| Compound | Symmetry | System | Theory | Result | expt. |
|---|---|---|---|---|---|
| Zn3PCl2F | Pm | interstitial H | the study of a defect in DD-RSH-CAM (with r2SCAN's lattice and size correction) | defect acceptor ionization energy EA − EV from DD-RSH-CAM 1.55 eV; min(ET − EV, EC − ET) for the deepest defect level in DD-RSH-CAM 1.42 eV; DD-RSH-CAM donor level of Hi below the conduction band minimum 1.42 eV; DD-RSH-CAM defect formation energy of the +1 hydrogen interstitial at the valence band edge (relative to gaseous H2) -0.32 eV | - |
| TiNbTe4 | C2/m | no spin | r2SCAN+D4 | ρ 6.55 g/cc; DOS at the Fermi level 0.378 per eV per atom | - |
| Pd5Te | C2/m | - | r²SCAN | ρ 11.43 g/cc; formation energy with respect to competing phases 25 meV atom⁻¹; cohesive energy Ec 3.98 eV/atom; DOS at the Fermi level 0.71 per eV per atom | - |
| Li7Sr8Mg3Ga8Al14N31 | P1 | - | r²SCAN | theoretical E_gap 2.65 eV | - |
| Mn2AlO6 | Pbcn | (1 2 0) surface plane | r²SCAN | E_vac − EF 6.99 eV | - |
| AgCu2TaS4 | P-42m | - | r²SCAN | ρ 4.93 g/cc; formation energy with respect to competing phases -10 meV atom⁻¹; cohesive energy Ec 4.49 eV/atom | - |
| WN2 | P6422 | (10-10) surface | r²SCAN | ionization potential (IP) 6.32 eV | - |
| Lu3Cu3Sb4 | I-43d | - | HSE06 | theoretical Eg (direct) 0.82 eV; theoretical Eg (with SOC) 0.59 eV | - |
| sodium pyrosulfate (Na2S2O7) | P-1 | - | r²SCAN | mean atomic volume 12.7 Å3/atom | volume 12.47 Å³/atom (diffraction) |
| Ni7CuSi16 | Fm-3m | - | r²SCAN | ΔEf -0.26 eV/atom | - |
| Rb2Sr2TiNb2O10 | Ccc2 | - | r²SCAN | ρ 5.09 g/cc; formation energy with respect to competing phases 1 meV atom⁻¹; cohesive energy Ec 6.04 eV/atom | - |
| SnSi2O6 | C2/c | - | r²SCAN | mean atomic volume 12.1 Å3/atom | - |
| Nd15Al16O48 | R32 | (01-12) surface plane | r²SCAN | surface energy σ 1.41 J/m² | - |
| copper(II) chromate (CuCrO4) | P-1 | - | r2SCAN+U+rVV10 | ρ 3.80 g/cc; formation energy with respect to competing phases 26 meV atom⁻¹ | - |
| Gd2CrSiO8 | I-4m2 | - | r²SCAN | mean atomic volume 13.1 Å3/atom | - |
| Mg4CdO5 | I4/m | - | HSE06 | theoretical Eg (direct) 4.94 eV; theoretical Eg (with SOC) 4.01 eV; ρ 4.74 g/cc; formation energy with respect to competing phases 67 meV atom⁻¹ | - |
| Ba2Y2Sc6In2Al2O3 | I4/mmm | - | r²SCAN | ρ 4.60 g/cc; formation energy with respect to competing phases 89 meV atom⁻¹; cohesive energy Ec 4.73 eV/atom; DOS at the Fermi level 0.28 per eV per atom | - |
| BaNiC2 | P4/mmm | - | r2SCAN+rVV10 | ρ 4.37 g/cc; formation energy with respect to competing phases 67 meV atom⁻¹; cohesive energy Ec 5.73 eV/atom; DOS at the Fermi level 0.13 per eV per atom | - |
| Ba3Sr3Mn4Cr2O18 | P321 | - | HSE06 | theoretical Eg (direct) 0.57 eV | - |
| SrAu2O4 | P42/mmc | - | r2SCAN+rVV10 | mean atomic volume 15.8 Å3/atom | SrAu2O4 (I41/a): volume 13.88 Å³/atom (diffraction) |
| NaHg2AlTe4 | I-42m | - | r2SCAN+rVV10 | ρ 5.84 g/cc; cohesive energy Ec 2.49 eV/atom | - |
| SnNb5S12 | Pmma | - | r2SCAN+rVV10 | ρ 4.43 g/cc; cohesive energy Ec 5.15 eV/atom; DOS at the Fermi level 0.155 per eV per atom | - |
| Cd3ZnTe4 | P63mc | (10-10) surface | r2SCAN+rVV10 | surface energy σ 0.34 J/m² | - |
| La2Pd6Si | Immm | (0 1 1) surface plane | r²SCAN | surface energy σ 1.02 J/m² | - |
| CsHf12B16Bi7 | P3m1 | - | r2SCAN+rVV10 | mean atomic volume 17.2 Å3/atom | - |
| Sr2LaN2Cl | P-3m1 | - | DD-r2SCANH with spin-orbit coupling | theoretical E_gap 2.46 eV | - |
| Li2SrGeS4 | I-42m | - | HSE06 | theoretical Eg (direct) 3.24 eV | band gap 3.75 eV (tetragonal) |
| CsRb2As2Cl9 | P-3m1 | - | r2SCAN+rVV10 | G-modulus 11 GPa; tensile modulus 27 GPa | - |
| shandite-type Pd3Pb2S2 | - | compare: structure | LDA against the same structure relaxed again | E − E_ref (LDA, ref: lower-energy structure in the trial report) 9 meV atom⁻¹ | - |
| CsTi2TaS6 | P-6c2 | (11-24) surface plane | r²SCAN | surface energy σ 0.32 J/m² | - |
| hafnium silicon selenide (HfSiSe) | P-3m1 | - | r2SCAN+rVV10 | ρ 7.63 g/cc; formation energy with respect to competing phases 281 meV atom⁻¹; cohesive energy Ec 5.58 eV/atom; DOS at the Fermi level 0.20 per eV per atom | HfSiSe (tetragonal, P4/nmm): density 8.65 g/cm³ (X-ray density) |
| CuZnTeI | R3m | (01-18) surface plane | r2SCAN+rVV10 | surface energy σ 0.37 J/m² | - |